crystal & symmetry & system & expt. & method & result \\
\hline
Ca3Ag8BeV16O48 & P1 & - & - & r2SCANh & magnetic moment 0.00 Bohr magnetons per atom \\
AgTaO$_3$ (silver tantalate) & R-3c, No. 167 & (01-15) surface plane & - & DFT (r2SCAN) & ionization potential 6.10 eV \\
magnesium nickel oxide Mg$_5$Ni$_2$O$_8$ & Immm, No. 71 & - & - & r2SCAN+U & magnetic moment 0.00 Bohr magnetons per atom \\
NaGaGeO4 & I-4 & - & - & DFT (r2SCAN) & average volume per atom 14.4 A^3/atom \\
Pr4O3I4 & Pmm2 & - & - & rev-vdW-DF2 & average volume per atom 27.6 A^3/atom \\
tantalum sulfide Ta$_9$S & P4/nmm, No. 129 & - & - & r2SCAN+D4 & enthalpy of formation -0.21 eV per atom \\
CdSiO$_3$ (cadmium metasilicate) & P-1, No. 2 & - & CdSiO3 (phase not stated): formation enthalpy -271.06 kcal/mol (298 K) & DFT (r2SCAN) & enthalpy of formation -2.37 eV per atom \\
ordered Mg$_{0.8}$Cd$_{0.2}$S(312) slab & I-4, No. 82 & - & - & r2SCAN+rVV10 & surface energy γ 0.74 J m-2 \\
Sr$_3$Zr$_4$Zn$_{10}$ intermetallic & P-6m2, No. 187 & - & - & r2SCAN+rVV10 & average volume per atom 22.8 A^3/atom \\
HgSc2F6 & Fd-3m & - & - & DFT (r2SCAN) & optical dielectric constant calculated with r2SCAN 2.54 \\
copper mercury cadmium oxide CuHg$_8$Cd$_7$O$_{16}$ & C2/m, No. 12 & (22-1) surface plane & - & DFT (r2SCAN) & surface energy γ 0.68 J m-2 \\
SnMoO$_4$F$_2$ & P-1, No. 2 & - & - & hybrid DFT (HSE06) & theoretical min. direct gap 3.62 eV; theoretical band gap including spin-orbit coupling 3.45 eV \\
silver platinum fluoride AgPtF$_6$ & P-1, No. 2 & - & - & DFT (r2SCAN) & magnetic moment 0.00 Bohr magnetons per atom \\
Ba$_2$Sr$_2$Ca$_2$H$_7$Cl$_4$F & Pmm2, No. 25 & - & - & DFT (r2SCAN) & compression modulus 42 GPa \\
LiAl$_7$As$_6$Se$_2$ & Pmc2$_1$, No. 26 & - & - & G0W0 from r2SCAN (with r2SCAN's spin-orbit coupling added) & theoretical smallest direct gap from G0W0 with spin-orbit coupling 2.95 eV; theoretical E$_g$,dir − E$_g$ (G0W0+SOC) 0.07 eV \\
lithium zinc vanadium sulfide Li$_3$Zn$_4$VS$_8$ & P-4, No. 81 & (103) surface plane & - & DFT (r2SCAN) & surface energy γ 0.47 J m-2 \\
KCuHfSe3 & P21/m & - & band gap 1.3 eV (powder, diffuse reflectance) & DD-r2SCANH with spin-orbit coupling & theoretical band gap 1.47 eV \\
praseodymium nickel antimonide PrNi$_2$Sb$_2$ & P4/nmm, No. 129 & (100) surface plane & - & RPBE & O adsorption energy (RPBE) -1.14 eV; CO adsorption energy using the revised PBE functional of Hammer, Hansen and Nørskov -1.55 eV; RPBE-calculated ΔE$_{ads}$(O) − ΔE$_{ads}$(CO) 0.41 eV \\
ThB$_4$O$_8$ & C2/m, No. 12 & - & - & hybrid DFT (HSE06) & theoretical band gap 5.90 eV \\
thorium nickel germanide ThNiGe & P6$_3$/mmc, No. 194 & - & - & DFT (r2SCAN) & ρ 10.04 g/cc; energy relative to competing phases -57 meV/atom; cohesive energy E$_c$ 5.63 eV per atom; N(E$_F$) 0.41 per eV per atom \\
LiNbSeS & P63mc & - & - & r2SCAN+rVV10 & ρ 5.21 g/cc; energy relative to competing phases 7 meV/atom; cohesive energy E$_c$ 4.92 eV per atom \\
nickel copper antimonide NiCuSb$_2$ & P-3m1, No. 164 & (10-12) surface plane, NSP calculation & - & DFT (r2SCAN) & work function 4.64 eV \\
Ca2HfO4 & Pmc21 & compare: mixture & - & DFT (PBEsol) & DFT energy gap at the PBEsol level 4.41 eV \\
sodium thallium sulfide NaTlS$_3$ & P-1, No. 2 & - & - & G0W0 from r2SCAN (with r2SCAN's spin-orbit coupling added) & theoretical smallest direct gap from G0W0 with spin-orbit coupling 2.56 eV; theoretical E$_g$,dir − E$_g$ (G0W0+SOC) 0.16 eV \\